DFT results

rutile germanium oxide (P42/mnm), 12 GPa | vdW-DF-cx | cell volume per atom 9.3 Å³/atom; vs observed: GeO2 (P42/mnm) at ambient pressure: volume = 9.21 Å³/atom (diffraction)
ZnAg2Sn (Fm-3m) | PET-MAD-S 1.6 (machine-learned potential) | cell volume per atom 18.8 Å³/atom
K2BiCPO7 (P21/m), +4.5% uniaxial strain along [100] | PET-MAD-S 1.6 (machine-learned potential) | cell volume per atom 17.5 Å³/atom
AlB5P6 (Amm2) | PBE+D3 | cell volume per atom 17.4 Å³/atom
Co3RuSi8 (R-3m), biaxial ε_∥ = +2.4%, (0001) plane | PBEsol | cell volume per atom 13.4 Å³/atom
Pt3Se2Te4 (Cm) | r2SCAN+D3(BJ) | cell volume per atom 23.5 Å³/atom
As2In3Sb (P3m1), under uniaxial strain of -0.75% in the [11-20] direction | PBEsol | cell volume per atom 30.3 Å³/atom
Al2InP3 (P3m1), biaxial ε_∥ = -1.2%, (0001) plane | GFN1-xTB (tight binding) | cell volume per atom 22.7 Å³/atom